Computed values

magnesium orthosilicate (Mg₂SiO₄) (P3̄m1), +2% uniaxial strain parallel to [0001]
functional: rigid-ion Morse (force field)
lowest optical-branch frequency at the BZ center (negative for an imaginary mode): 100.0 cm^-1

AsTe (Fm3̄m), +1% (001) biaxial strain
functional: PBEsol
density: 6.609 g/cm³
nearest-neighbor distance averaged over all atoms: 2.915 angstrom
distance from tellurium to the closest atom in its first coordination shell: 2.915 angstrom
maximum distance from Te to its first-shell neighbors: 2.954 angstrom
(001) out-of-plane strain: -0.359 %

Cs₄GaVAs₄ (I222), -3.6% (010) biaxial strain
functional: PBEsol
maximum local spin moment: 0.000 μ_B
strain energy: 11.22 meV atom⁻¹
average of the two in-plane principal stresses (tension taken as positive): -1.438 GPa

ordered Mo₀.₅W₀.₅S₂, sheet, uniaxially strained in-plane by +3%, normal to a shortest lattice vector
functional: LAK
electron affinity χ: 4.39 eV

FeSi-type RuSi (P213)
functional: PBE
calculated band gap: 0.25 eV
expt.: band gap = 0.31 eV (activated resistivity)

In₃PAs₂ (I4̄m2)
functional: r²SCAN
calculated band gap: 0.37 eV
expt.: In3PAs2 (alloy, F-43m): band gap = 0.7 eV (0 K, transmission edge and photoluminescence)

ordered Cd₀.₇₅Zn₀.₂₅Se₀.₂₅Te₀.₇₅ (R3m), at 0.5 GPa
functional: r²SCAN
relative volume variation: -1.065 %

Zn₂AsBr (P2), +0.8% (001) biaxial strain
functional: PET-MAD-S 1.6+D3(BJ) (machine-learned potential)
strain energy: 0.657 meV atom⁻¹
average of the two in-plane principal stresses (tension taken as positive): 0.563 GPa

L12 LuAl₃ (Pm3̄m), with the lattice vectors of LuGa₃
functional: r²SCAN
VRH Poisson's ratio: 0.168
longitudinal sound velocity v_l (polycrystalline): 5.610 km/s
S-wave velocity of the polycrystalline material: 3.543 km/s
Debye temperature (elastic): 442.4 K

Hg₂AuBi (F4̄3m)
functional: PBE+D3(BJ)
remark: doubtful: it includes the strain energy of another functional's geometry
formation energy: 0.16 eV/atom

Co₂NiSi₆ (C2/m), C2/m ordered phase
functional: MACE-MPA-0 (machine-learned potential)
V/N: 13.1 Å3/atom

RuCoNiSi₆ (I4mm)
functional: PBEsol
V/N: 13.3 Å3/atom

greenockite (cadmium(II) sulfide)
functional: RPBE+D3
calculated band gap: 1.28 eV
expt.: band gap = 2.42 eV (hexagonal)

NbMoS₂Se₂ (Pm)
functional: GFN1-xTB (tight binding)
remark: without LO-TO splitting
highest Γ-point phonon frequency: 359 cm^-1

B1 potassium bromide, at 2 GPa
functional: PBEsol+D3(BJ)
directional harmonic mean hole mass ⟨1/m_h*⟩⁻¹: 1.111 m0

CrMnNi₂As₂ (P6̄2m), +1.5% (0001) biaxial strain
functional: PBEsol
lattice parameter along the a axis: 6.188 angstrom
cell length c: 7.024 angstrom
density: 8.003 g/cm³
nearest-neighbor distance averaged over all atoms: 2.392 angstrom
distance from manganese to the closest atom in its first coordination shell: 2.508 angstrom
maximum distance from Mn to its first-shell neighbors: 2.800 angstrom

Ca2CdGe (Fmmm)
functional: PBE
density of states N(E) averaged over approximately E_F ± 0.4 eV: 0.396 states/eV per atom

t-hafnium dioxide
functional: WC
remark: doubtful: it includes the strain energy of another functional's geometry
ΔE (vs. P21/c phase): 40.94 meV atom⁻¹

ScGaAl₂O₆ (R3)
functional: GW (G0W0 from PBE)
calculated band gap: 6.48 eV

TiAg3 (Pm-3m)
functional: LDA
density of states N(E) averaged over approximately E_F ± 0.2 eV: 1.462 states/eV per atom
mean carrier speed at the Fermi energy: 2.299 10⁵ m/s
spin polarisation near the Fermi level: 49.26 %
maximum local spin moment: 0.994 μ_B

Ti₄CdSnC₂ (P6̄m2), ε_biax = +2.4% in the (0001) plane, all other strains zero
functional: LDA
nearest-neighbor distance averaged over all atoms: 2.333 angstrom
distance from tin to the closest atom in its first coordination shell: 2.936 angstrom
maximum distance from Sn to its first-shell neighbors: 3.151 angstrom

FePd2Ge2 (Pmma)
functional: PBE
lattice parameter along the a axis: 5.390 angstrom
b lattice parameter: 3.930 angstrom
cell length c: 7.603 angstrom

AlBN₂ (P3m1), -3.6% (0001) biaxial strain
functional: r²SCAN
calculated E_g^dir: 5.454 eV

La₂TiGaS₆ (Fm3̄m)
functional: PBEsol
density: 4.787 g/cm³
nearest-neighbor distance averaged over all atoms: 2.524 angstrom
lattice parameter along the a axis: 9.343 angstrom
average distance from the Ga site to its 6 nearest neighbors: 2.328 angstrom

Pt₅NiGe₂Si₂ (Cm), -2% (001) biaxial strain
functional: PBEsol
calculated band gap: 0.00 eV

4H-germanium (P6₃/mmc)
functional: PBEsol
V/N: 22.8 Å3/atom
expt.: Ge (Fd-3m): volume = 22.63 Å³/atom (diffraction)

LiCr₃Zn₂O₈ (R3̄m)
functional: PBE+U
V/N: 10.5 Å3/atom

Cu₂NI (C2)
functional: PET-OMAD-S (machine-learned potential)
remark: without LO-TO splitting
highest Γ-point phonon frequency: 739 cm^-1

IrCo₃Si₄ (R3)
functional: MACE-MPA-0 (machine-learned potential)
formation energy: -0.61 eV/atom

C15 HfZn₂
functional: PBEsol
lattice parameter along the a axis: 7.231 angstrom
density: 10.87 g/cm³
nearest-neighbor distance averaged over all atoms: 2.704 angstrom
expt.: a = 7.32 Å (experimental value quoted from Drašner and Blažina)

rock-salt tin antimonide (Fm3̄m)
functional: r²SCAN
K_0: 57 GPa

Ca₃ZnO₄ (Pm3̄m)
functional: rigid-ion Morse (force field)
G_VRH: 70.61 GPa
Young's modulus E in the Hill approximation: 178.3 GPa
elastic stiffness c11: 269.7 GPa
elastic stiffness c12: 52.59 GPa
elastic stiffness c44: 52.58 GPa